Computed values

Calculations on the (010) surface of AgTl2CrCl6 (space group C2/m) (10.3 Å film) with DFT (r2SCAN) yield a computed VBM–CBM gap of 1.9 eV.
Calculations on an ultrathin sheet of Cr3CoTe8 (space group C2/m) (2-layer) with hybrid DFT (HSE06) yield a computed VBM–CBM gap of 0.0 eV.
With hybrid DFT (HSE06), we obtain for a (010) film of Ca2PbSnO6 (about 12 Å thick (on the ordered crystal's own axes)) a computed VBM–CBM gap of 2.2 eV.
Calculations on the (010) surface of CoRhAs2 (space group P21/m) (3.5 Å film) with r²SCAN-L yield a computed VBM–CBM gap of 0.0 eV.
Calculations on a sheet of WMoTe4 (space group Cmm2) (2 layers) with hybrid DFT (HSE06) yield a computed VBM–CBM gap of 1.5 eV.
With hybrid DFT (HSE06), we obtain for Ba3La3YO9 (space group R3) a computed VBM–CBM gap of 4.5 eV.
With DFT (LDA), we obtain for UCuSb2 (space group P4/nmm) a computed VBM–CBM gap of 0.0 eV.
With DFT-PBEsol, we obtain for the (100) surface of CuZn3Ga (space group Cmcm) (6.4 Å film) a computed VBM–CBM gap of 0.0 eV.
With hybrid DFT (HSE06), we obtain for the (10-10) surface of Ca2PbBr6 (space group P-31m) (12.6 Å film) a computed VBM–CBM gap of 4.6 eV.
Calculations on the (010) surface of Pb2SeTe (space group C2/m) (11.1 Å film) with BEEF-vdW yield a computed VBM–CBM gap of 0.3 eV. In the lab, bulk PbSe0.5Te0.5 (alloy, Fm-3m) shows a band gap of 0.3 eV (300 K, optical gap).
With r²SCAN+rVV10, we obtain for NbFeNiGa (space group I-4m2) a computed VBM–CBM gap of 0.0 eV.
Calculations on Cs4CaF5 (space group I4/m) with hybrid DFT (HSE06) yield a computed VBM–CBM gap of 0.0 eV.